formula, space group, theory, result, experiment
RbSCN, Pnma, r2SCAN+rVV10, electron DOS mass mde 0.68 mₑ; NC (300 K) 1.4e+19 cm^-3; energy separation to the next conduction band 0.23 eV; hole effective mass 4.6 mₑ; hole density-of-states effective mass 9.0 mₑ; hole effective density of states (Nv) at 300 K 6.8e+20 cm^-3, -
Ru5Rh7, Cmmm, r2SCAN meta-GGA, volume-specific absorption cross-section σ_abs/V of a small sphere in H₂O (400–700 nm) 5.7 μm²/μm³; volume-specific absorption cross-section σ_abs/V of a small sphere in H₂O (700–1350 nm) 1.5 μm²/μm³, -
Cs₂RbAmF₆, "R3̄m, no. 166", HSE06 hybrid DFT, theoretical direct gap Eg^dir 3.76 eV, -
ScZr₂Fe₉, "R3̄m, no. 166", r2SCAN meta-GGA, average partial charge on scandium by Bader partitioning 1.59 e; average partial charge on zirconium by Bader partitioning 1.37 e; average partial charge on iron by Bader partitioning -0.48 e, -
RhIr₂Ga₈, "C2/m, no. 12", r2SCAN meta-GGA, (ρλ)_max (worst transport axis) 31.4 ×10⁻¹⁶ Ω m², -
Sr3Au2In4, C2/m, r2SCAN meta-GGA, volume per atom 28.0 Å^3/atom, -
Rh₃Pd₂, "R3̄m, no. 166", r2SCAN meta-GGA, (ρλ)_max (worst transport axis) 8.33 ×10⁻¹⁶ Ω m², -
cadmium mercury thiocyanate (HgCd(SCN)₄), "I4̄, no. 82", r2SCAN meta-GGA, effective mass of electrons 2.10 mₑ, -
LiY₃Si₂O₈F₂, "C2/c, no. 15", r2SCAN shifted to the HSE06 gap, direct absorption edge (α = 1 μm⁻¹) 7.47 eV; theoretical blueshift of the absorption onset from the bandgap 0.31 eV; direct absorption edge (α = 10 μm⁻¹) 7.99 eV; direct absorption coefficient at 589 nm 0.00 per μm; theoretical maximum power conversion efficiency of a 0.5 μm thick solar cell from direct absorption 0.0 %, -
Sr2LaNp3N8, Cm, r2SCAN meta-GGA, nearest-neighbour Np–N distance 2.07 Å; nearest-neighbour La–N distance 2.34 Å; nearest-neighbour Sr–N distance 2.50 Å, -
Ca₂Ga₃Al₂, "C2/m, no. 12", r2SCAN meta-GGA, bandwidth of hyperbolic dispersion 0.00 eV; mean imaginary part of the interband dielectric function from 800 to 2500 nm 37, -
MgHg2, I4/mmm, r2SCAN meta-GGA, volume per atom 21.7 Å^3/atom, volume = 21.60 Å³/atom (diffraction)
La2Pd5Au5, Pmmm, r2SCAN meta-GGA, imaginary dielectric function ε2 (interband only) at 0.5 eV 30; imaginary dielectric function ε2 (interband only) at 0.75 eV 50; imaginary dielectric function ε2 (interband only) at 1 eV 41; imaginary dielectric function ε2 (interband only) at 1.25 eV 33; imaginary dielectric function ε2 (interband only) at 1.5 eV 29; imaginary dielectric function ε2 (interband only) at 2 eV 22, -
Sr₂Pt₄BiSb₃, "P4̄m2, no. 115", r2SCAN meta-GGA, EFG Vzz (Sr) 1.01 ×10²¹ V/m²; quadrupole asymmetry parameter for strontium 0.24; magnitude of the Sr quadrupole coupling constant 7.48 MHz; highest Sr NQR frequency 1.24 MHz; EFG Vzz (Bi) -41.1 ×10²¹ V/m²; quadrupole asymmetry parameter for bismuth 0.00, -
CaMgSn₂Se₄, "P2/m, no. 10", r2SCAN+rVV10 shifted to the HSE06 gap, zero-frequency electronic refractive index 3.19; high-frequency relative permittivity 10.2; refractive index at 589 nm 3.70; long-wavelength birefringence 0.084; birefringence value (Δn) at λ = 589 nm 0.136; direct absorption edge (α = 1 μm⁻¹) 1.68 eV, -
lanthanum calcium borate (CaLa₂B₁₀O₁₉), "C2, no. 5", r2SCAN meta-GGA, electron DOS mass mde 43 mₑ; NC (300 K) 7.2e+21 cm^-3; energy separation to the next conduction band 0.01 eV; hole effective mass 40 mₑ; hole density-of-states effective mass 16 mₑ; hole effective density of states (Nv) at 300 K 1.6e+21 cm^-3, -